Calculated properties

PBEsol gives Ti2NbMo3 [Cmmm] an atomic volume of 15.7 Å^3/atom.
LDA predicts that Pd5NiTe6 [P-3m1] has an atomic volume of 20.1 Å^3/atom.
RPBE predicts that MoNi$_3$ [Pmmn] has an atomic volume of 12.1 Å^3/atom. Experimentally, it has a volume of 11.90 Å³/atom (diffraction).
PET-OMAD-S (machine-learned potential) gives ordered InP$_{0.5}$As$_{0.5}$ [P3m1] an atomic volume of 26.8 Å^3/atom.
Stillinger-Weber (force field) gives Hg3Zn5S8 [Pm] (+2% uniaxial strain along [010]) an atomic volume of 21.9 Å^3/atom.
PBE predicts that MgPb2TeO6 [Fm-3m] (+0.5% biaxial strain in the (001) plane) has an atomic volume of 13.2 Å^3/atom. As measured, unstrained MgPb2TeO6 (Fm-3m) has a volume of 12.79 Å³/atom (diffraction).
rSCAN predicts that Ga3Sb2As [I-4m2] has an atomic volume of 26.7 Å^3/atom.
r²SCAN gives gallium-II [I$\bar{4}$3d] ((111) in-plane biaxial strain of -0.5%) an atomic volume of 17.7 Å^3/atom. In the lab, unstrained Ga (Cmcm) shows a volume of 18.68 Å³/atom (257 K, diffraction).
rev-vdW-DF2 predicts that ordered GeS$_{0.25}$Se$_{0.75}$ [Pm] has an atomic volume of 22.8 Å^3/atom.
PET-MAD-S 1.6 (machine-learned potential) predicts that SnGeSb$_4$Te$_8$ [Cm] (uniaxial strain ε = +2% along [001]) has an atomic volume of 34.8 Å^3/atom.
PBE predicts that WNb2CN2 [P3m1, #156] has an atomic volume of 10.8 Å^3/atom.
PET-OMAD-S+D3(BJ) (machine-learned potential) predicts that Bi$_2$Sb$_2$Se$_3$Te$_3$ [R3m] (uniaxial strain ε = +1% along [11$\bar{2}$0]) has an atomic volume of 28.2 Å^3/atom.